Calculated properties

Task: estimate the DFT (PBEsol) result for ordered Mn$_3$Ga$_{0.5}$Al$_{0.5}$ (space group Cmmm, #65).
Answer: lattice parameter a 5.271 angstrom, b 6.875 angstrom, lattice parameter c 5.272 angstrom, theoretical density 7.411 g/cm3, mean nearest-neighbour distance 2.535 angstrom and min. Ga–1NN distance 2.534 angstrom

Task: estimate the r2SCAN meta-GGA result for LaCuOSe (space group P4/nmm).
Answer: electron effective mass 0.57 m0

Q: What does PBE0 give for Zn$_3$S$_2$Te (space group P3m1, #156)?
A: The computed minimum direct band gap is 1.779 eV.

Q: What does EAM (force field) give for TiMo (space group Cmmm) (-2.4% uniaxial strain along [010], other dimensions held) (remark: doubtful: it relaxed to a cell whose proportions differ from the given one's by over 8%; without LO-TO splitting)?
A: The maximum zone-center phonon frequency (no LO-TO splitting) is 301 1/cm.

Task: estimate the r2SCAN meta-GGA result for hexagonal close-packed Lu ((0001) biaxial strain, ε = +2%).
Answer: lattice parameter a 3.578 angstrom, lattice parameter c 5.425 angstrom, theoretical density 9.661 g/cm3, mean nearest-neighbour distance 3.409 angstrom, min. Lu–1NN distance 3.409 angstrom and maximum first-shell Lu–neighbour separation r$_{max}$ 3.578 angstrom
As measured, unstrained Lu (hcp, P63/mmc) has a density of 9.84 g/cm³. As measured, unstrained Lu (hexagonal, P63/mmc) has a = 3.505, c = 5.553 Å.

Task: estimate the HSE06 hybrid DFT result for a 2D sheet of PdPtSe$_2$S$_2$.
Answer: computed energy gap 2.0 eV

Task: estimate the DFT (PBEsol) result for hexagonal GeO$_2$ (remark: without LO-TO splitting).
Answer: maximum zone-center phonon frequency (no LO-TO splitting) 903 1/cm
When GeO2 (P3221) is measured, the highest zone-centre phonon is 960 cm⁻¹ (Raman).

Q: What does DFT (PBEsol) give for Si$_2$GeC (space group P$\bar{4}$m2, #115)?
A: The density of states within about 0.2 eV of the Fermi energy is 0.218 states/eV per atom and the mean Fermi velocity ⟨v$_F$⟩ is 5.236 10⁵ m/s.

Q: What does PET-OMat-S (machine-learned potential) give for WPdSi (space group I4mm)?
A: The cell volume per atom is 14 Å³/atom.

Q: What does DFT-LDA give for WVMo<sub>2</sub>S<sub>8</sub> (space group No. 187)?
A: The density of states within about 0.4 eV of the Fermi energy is 0.229 states/eV per atom and the max. atomic spin moment m$_s$ is 0.028 μ_B.

Q: What does PBE+rVV10L give for a 2D sheet of GaIn$_5$Se$_6$ (remark: doubtful)?
A: The ionization potential (IP) is 5.9 eV.

Task: estimate the r2SCAN meta-GGA result for fcc Pt (remark: doubtful).
Answer: density of states within about 0.2 eV of the Fermi energy 1.772 states/eV per atom and energy relative to hcp -54.99 meV/atom

Q: What does r2SCAN meta-GGA give for K2GaBO4 (space group F-43m)?
A: The theoretical density is 3.441 g/cm3, the mean nearest-neighbour distance is 1.927 angstrom, the lattice parameter a is 7.547 angstrom and the avg. NN distance at the Ga site (4 neighbors) is 1.797 angstrom.

Task: estimate the PET-OMat-S (machine-learned potential) result for NiCoFe$_2$B$_4$ (space group Pm, #6) (remark: without LO-TO splitting).
Answer: maximum zone-center phonon frequency (no LO-TO splitting) 756 1/cm

Task: estimate the DFT (PBEsol) result for ordered Ge$_{0.25}$Sn$_{0.75}$O$_2$ (space group Cmmm, #65).
Answer: computed energy gap 0.8 eV

Q: What does DFT (PBEsol) give for AlScGaInO$_6$ (space group Cm, #8) ((001) biaxial strain, ε = -1.5%)?
A: The electron effective mass is 0.33 m0.